{"formula": "Co3 Cu1 S4", "sg": "No. 121", "xc": "r²SCANh", "mean atomic volume [Å³ per atom]": 18.1}
{"formula": "N1 V3", "sg": "No. 121", "xc": "r2SCAN meta-GGA", "ΔHf [eV per atom]": -0.47}
{"formula": "I13 In3 Na4", "sg": "No. 160", "xc": "DFT (PBE)", "mean atomic volume [Å³ per atom]": 82.0}
{"formula": "alpha-quartz-type BeF2", "case": "(10-11) surface", "xc": "r2SCAN meta-GGA", "specific surface energy [J/m2]": 0.82}
{"formula": "Li5Te2Cl", "sg": "P3m1", "xc": "HSEsol", "mean atomic volume [Å³ per atom]": 22.2}
{"formula": "Cl3 Li2 Na1", "sg": "No. 136", "case": "compare: mixture", "xc": "DFT (PBEsol)", "PBEsol equilibrium volume [Å³ per atom]": 23.77, "PBEsol formation energy [eV per atom]": -1.824}
{"formula": "Cl3 Cs1 Cu1", "sg": "No. 2", "xc": "r²SCAN+rVV10", "remark": "the magnetic order is undecided", "ferromagnetic stabilization energy relative to the lowest competing magnetic order [meV per magnetic atom]": 0.0}
{"formula": "Mn2 Ni1 O6 Ti1", "sg": "No. 146", "xc": "r²SCAN+rVV10", "crystallographic density Dx [g/cm3]": 5.25, "energy above the convex hull of competing phases [meV/atom]": 27, "energy of cohesion [eV per atom]": 5.70}
{"formula": "SrBiAs2", "sg": "C2/m", "xc": "r2SCAN meta-GGA", "mean atomic volume [Å³ per atom]": 28.9}
{"formula": "Fe1 O4 Ra2", "sg": "No. 12", "xc": "r2SCAN meta-GGA", "first-stage gravimetric O2 release capacity [%]": 1.4}
{"formula": "Br1 Cl1 Pt1", "sg": "No. 166", "xc": "r²SCAN+rVV10", "crystallographic density Dx [g/cm3]": 6.85, "energy above the convex hull of competing phases [meV/atom]": 22, "energy of cohesion [eV per atom]": 3.40}
{"formula": "La2 O12 S3", "sg": "No. 21", "xc": "PET-MAD, quasi-harmonic to first order (on a structure that the potential relaxed and DFT didn't)", "orientationally averaged coefficient of linear thermal expansion α at 300 K from a machine-learned interatomic potential [ppm/°C]": 1.9, "average linear CTE (300–1000 K, MLIP) [ppm/°C]": 3.1, "mean Grüneisen constant at 300 K using a machine-learned force field": 0.20, "lattice thermal expansion coefficient (1/a)(da/dT) at 300 K with an ML potential [ppm/°C]": -2.7, "linear thermal expansivity parallel to b at T = 300 K (machine-learned force field) [ppm/°C]": -3.8, "αc (300 K, MLIP) [ppm/°C]": 12.2}
{"formula": "Ni4 Sc1 Sn1", "sg": "No. 216", "xc": "DFT (PBE)", "net spin moment [μB/atom]": 0.00}
{"formula": "Ga1 Ni2 Sc1", "sg": "No. 194", "xc": "DFT (PBE)", "mean atomic volume [Å³ per atom]": 14.7, "experimental value": "Ga1 Ni2 Sc1 (Fm-3m): volume = 13.67 Å³/atom (diffraction)"}
{"formula": "Br1 F3 K2 Pd1", "sg": "No. 38", "xc": "r²SCAN+rVV10", "crystallographic density Dx [g/cm3]": 3.92, "energy above the convex hull of competing phases [meV/atom]": 0, "energy of cohesion [eV per atom]": 3.63}
{"formula": "Ba1 N2 O1 W1", "sg": "No. 144", "xc": "r2SCAN meta-GGA", "crystallographic density Dx [g/cm3]": 8.65, "energy of cohesion [eV per atom]": 6.05}
{"formula": "Au1 Ge1 Y1", "sg": "No. 186", "xc": "r2SCAN meta-GGA", "modulus of elasticity in shear [GPa]": 49, "modulus of elasticity [GPa]": 127}
{"formula": "Ge1 Ni2 Sn1", "sg": "No. 59", "xc": "r2SCAN meta-GGA", "mean atomic volume [Å³ per atom]": 15.3}
{"formula": "B1 Eu1 O3", "sg": "No. 62", "xc": "r2SCAN meta-GGA", "computed band-gap energy [eV]": 0.25}
{"formula": "Ba1 Ca1 H5 Ir1", "sg": "No. 129", "xc": "G0W0 with spin-orbit coupling", "computed band-gap energy [eV]": 1.26}
{"formula": "Co8 S8 V1", "sg": "No. 225", "xc": "DFT (PBEsol)", "crystallographic density Dx [g/cm3]": 5.50, "density of states at the Fermi level [per eV per atom]": 0.61}
{"formula": "Ba1 Cs1 F1 S1", "sg": "No. 129", "xc": "r2SCAN meta-GGA", "ΔHf [eV per atom]": -2.60}
{"formula": "KBrO3", "sg": "R3m", "xc": "HSE06 hybrid DFT", "computed band-gap energy [eV]": 5.19}
{"formula": "Mn6CoZnC2", "sg": "Fm-3m", "xc": "r2SCAN meta-GGA", "net spin moment [μB/atom]": 2.11}
{"formula": "I1 O3 Rb1", "sg": "No. 160", "xc": "diffusion Monte Carlo on cohesion (with LDA's fixed nodes, against r²SCAN+rVV10)", "ΔE_coh (DMC − DFT) [eV per atom]": -0.24}
{"formula": "Mg2 N2 Zn1", "sg": "No. 166", "xc": "r2SCAN meta-GGA", "mean atomic volume [Å³ per atom]": 13.7}
{"formula": "Cu3SiS4", "sg": "Pmn21", "xc": "DFT (PBE)", "net spin moment [μB/atom]": 0.00}
{"formula": "Au1 Ba2 P1", "sg": "No. 63", "xc": "r2SCAN meta-GGA", "net spin moment [μB/atom]": 0.00}
{"formula": "TiVF6", "sg": "P4/mcc", "xc": "r²SCAN+rVV10", "ΔHf [eV per atom]": -3.50}
{"formula": "B3 Si1", "sg": "No. 10", "xc": "HSE06, on the structure from r²SCAN, of the electrons alone, at long wavelengths", "refractive index from the HSE06 hybrid functional": 3.111, "birefringence Δn calculated with HSE06": 0.488}
{"formula": "Mn3 O4", "sg": "No. 141", "case": "element: Mn", "xc": "r²SCAN+U+V (U and V by linear response)", "maximum atomic moment m_max within r²SCAN+U+V [μ_B]": 4.12}
{"formula": "P1 S1 Zr1", "sg": "No. 129", "case": "ISPIN = 1", "xc": "r2SCAN meta-GGA", "computed band-gap energy [eV]": 0.00}